{"compound": "trigonal CdPbSnSe3", "space_group": "P3m1", "method": "HSE03", "computed lowest direct bandgap [eV]": 0.506}
{"compound": "trigonal TaRuCN", "space_group": "P3m1", "method": "MACE-MPA-0 (machine-learned potential)", "ΔEf [eV atom⁻¹]": -0.17}
{"compound": "rhombohedral RbLaS2", "space_group": "R-3m", "method": "LDA (VWN)", "computed band gap Eg [eV]": 2.44, "measured": "RbLaS2 (R-3m): optical gap = 3.84 eV (at room temperature, from photoluminescence excitation spectra, on an Eu-doped single crystal)"}
{"compound": "tetragonal TiTaW2", "space_group": "P4/mmm", "method": "DFT-PBEsol", "Debye temperature from elastic wave velocities [K]": 276.1}